1. tetragonal SrTiO₃ in #140, (100) surface plane, 8.3 Å thick film: HSE06 ionization potential 7.08 eV [measured: SrTiO3 (cubic perovskite, Pm-3m): ionisation energy 7.5 eV ((001) face, photoelectron spectroscopy)]
2. CdZn3O4 in P3m1, (11-20) surface, 8.2 Å film: r²SCAN (remark: doubtful: it includes the strain energy of another functional's geometry) surface energy 0.95 J/m²
3. L12 ScIr₃ in #221: PET-MAD-S 1.6 (machine-learned potential) energy of formation -0.67 eV per atom
4. NbVO₄ in #109, (110) surface plane, 4.7 Å thick film: r²SCAN largest spin moment on one atom 1.379 μB
5. InP, (110)-cut slab, thickness ≈ 8 Å: PBE+D3 calculated band gap 1.32 eV
6. In₃Al₃P₂Sb₄ in #156, N incorporated on the P sublattice (next to 4 In), 1 out of 6: PBE substitution energy 1.66 eV
7. AuGaAl, (110)-cut slab, approximately 11 Å thick, with In on the outermost Al sites: r2SCAN+rVV10 density of states within about 0.2 eV of the Fermi level 0.306 states/eV per atom
8. δ-TiH2 in Fm-3m: RPBE density of states within about 0.2 eV of the Fermi level 0.563 states/eV per atom, mean Fermi velocity 1.945 10⁵ m/s
9. NbWS₂Se₂ in #156, neutral missing W atom, 24 atoms/cell: PBE+D3(BJ) density of states within about 0.4 eV of the Fermi level 0.661 states/eV per atom
10. SnSe₂ in #122, (110) surface plane, 8.9 Å thick film: PW91 (remark: doubtful: it includes the strain energy of another functional's geometry) surface energy 0.43 J/m²
11. Hf₄ZrTi₂IrSi₈ in #6: PET-OMat-S (machine-learned potential) volume 16.2 Å³ per atom
12. full-Heusler NbFe₂Al in #225: PBE calculated band gap 0.29 eV
13. δ′-NbN in #194, (10-10) surface plane, 5.1 Å thick film: r²SCAN (remark: doubtful: it includes the strain energy of another functional's geometry) surface energy 2.35 J/m²
14. pyrite-type HAlO₂, (001) surface plane, 4.8 Å thick film: HSE06@PBE calculated smallest direct gap 6.030 eV
15. VPtSi in #216: LDA density of states within about 0.2 eV of the Fermi level 0.864 states/eV per atom, mean Fermi velocity 1.747 10⁵ m/s, spin polarisation near the Fermi level 86.11 %, largest spin moment on one atom 0.906 μB
16. HfVH₄ in #166: PBE volume 7.7 Å³ per atom